[r2SCAN+rVV10] trigonal NbHfS4 (P-3m1, no. 164), on the lattice of HfNbSe4: density of states within about 0.4 eV of the Fermi level = 0.384 states/eV per atom
[PBEsol] monoclinic V5NbTa8 (Pm, no. 6), -3% uniaxial strain along [100], other dimensions held: density of states within about 0.4 eV of the Fermi level = 1.401 states/eV per atom, energy relative to the unstrained cell = 12.96 meV/atom, uniaxial stress, positive in tension = -8.640 GPa
[LDA] rhombohedral Cr2Sr3O8 (R-3m, no. 166), +1.5% uniaxial strain along [0001]: density of states within about 0.4 eV of the Fermi level = 0.393 states/eV per atom, spin polarisation near the Fermi level = 92.12 %, largest spin moment on one atom = 0.828 μB
[N12] tetragonal Co2Ru10Mo3Ta (I4/mmm, no. 139), at 5 GPa: density of states within about 0.4 eV of the Fermi level = 0.999 states/eV per atom
[HISS] orthorhombic Ni4TiHf2Ge4 (Immm, no. 71): density of states within about 0.4 eV of the Fermi level = 0.237 states/eV per atom
[AM05] orthorhombic Al6CuTi2Pt3 (Cmmm, no. 65): density of states within about 0.4 eV of the Fermi level = 0.496 states/eV per atom
[revTPSS] tetragonal TaHfO4 (P4/nmm, no. 129), at 15 GPa (remark: doubtful: the average over energy may be far from the value at the Fermi level itself, and can even change the other way): density of states within about 0.4 eV of the Fermi level = 0.635 states/eV per atom
[rev-vdW-DF2] trigonal Sn3Ta2Te10 (P-3m1, no. 164): density of states within about 0.4 eV of the Fermi level = 0.624 states/eV per atom
[PBEsol] CoAu3In3Sn (Pmm2), spins ferromagnetic: density of states within about 0.4 eV of the Fermi level = 0.547 states/eV per atom, spin polarisation near the Fermi level = -25.08 %, largest spin moment on one atom = 0.771 μB
[PBEsol] orthorhombic Sc4La4Ge4CN (Cmmm, no. 65), +1.6% uniaxial strain along [100]: density of states within about 0.4 eV of the Fermi level = 0.501 states/eV per atom, energy relative to the unstrained cell = 3.001 meV/atom, uniaxial stress, positive in tension = 2.846 GPa
[PBEsol] orthorhombic GaAlNAs (Pmm2, no. 25), Pmm2 order with 44% unlike pairs: density of states within about 0.4 eV of the Fermi level = 0.166 states/eV per atom
[LDA] trigonal VZr2Hf3N6 (P3m1, no. 156), +2% biaxial strain in the (0001) plane: density of states within about 0.4 eV of the Fermi level = 0.446 states/eV per atom
[rev-vdW-DF2] NbW3S3Se5 (P3m1), at 3 GPa: density of states within about 0.4 eV of the Fermi level = 0.248 states/eV per atom
[GFN1-xTB (tight binding)] NbW3S4Se4 (Imm2), +2% uniaxial strain along [001]: density of states within about 0.4 eV of the Fermi level = 0.381 states/eV per atom, energy relative to the unstrained cell = 3.427 meV/atom, uniaxial stress, positive in tension = 2.998 GPa
[PBEsol] ScMn6Al2Ge4 (P-6m2), no spin: density of states within about 0.4 eV of the Fermi level = 1.259 states/eV per atom, energy relative to the ferromagnetic start = 98.84 meV per Mn atom
[HSE06] monoclinic Co2W5CrMo4 (C2/m, no. 12): density of states within about 0.4 eV of the Fermi level = 0.817 states/eV per atom
[r²SCAN] tetragonal MnPdHf (I4mm, no. 107): density of states within about 0.4 eV of the Fermi level = 0.528 states/eV per atom, shear modulus (Hill average) = 57.72 GPa, Young's modulus (Hill average) = 150.8 GPa, largest spin moment on one atom = 3.843 μB, Poisson's ratio (Hill average) = 0.306, longitudinal speed of sound in a polycrystal = 4.315 km/s
[LDA] KCoF3 (P4/mmm), +0.75% uniaxial strain along [001]: density of states within about 0.4 eV of the Fermi level = 0.712 states/eV per atom, largest spin moment on one atom = 2.572 μB; vs experiment: unstrained KCoF3 (P4/mmm): ordered moment 3.33 μB (powder, for Co, neutron diffraction)
[LDA (VWN)] cubic titanium disulfide (TiS2) (Pa-3, no. 205): density of states within about 0.4 eV of the Fermi level = 0.703 states/eV per atom
[r²SCAN] tetragonal rubidium cobalt fluoride (RbCoF3) (P4/mmm, no. 123): density of states within about 0.4 eV of the Fermi level = 0.714 states/eV per atom, largest spin moment on one atom = 2.736 μB; vs experiment: RbCoF3 (phase not stated): ordered moment 3 μB (for Co, 4.2 K)
[r²SCAN] orthorhombic WNbC2 (Pmm2, no. 25), +3% uniaxial strain along [100], other dimensions held: density of states within about 0.4 eV of the Fermi level = 0.518 states/eV per atom, energy relative to the unstrained cell = 23.90 meV/atom, uniaxial stress, positive in tension = 22.79 GPa
[r²SCAN] Au3RuF7 (Imm2): density of states within about 0.4 eV of the Fermi level = 0.408 states/eV per atom, spin polarisation near the Fermi level = -33.68 %, largest spin moment on one atom = 1.860 μB
[PBEsol] TaNb2WC4 (R3m), R3m order with 20% unlike pairs: density of states within about 0.4 eV of the Fermi level = 0.363 states/eV per atom
[MS-PBEl] rhombohedral Al6Co (R-3m, no. 166), spins alternating (11-20) planes: density of states within about 0.4 eV of the Fermi level = 0.404 states/eV per atom, largest spin moment on one atom = 0.846 μB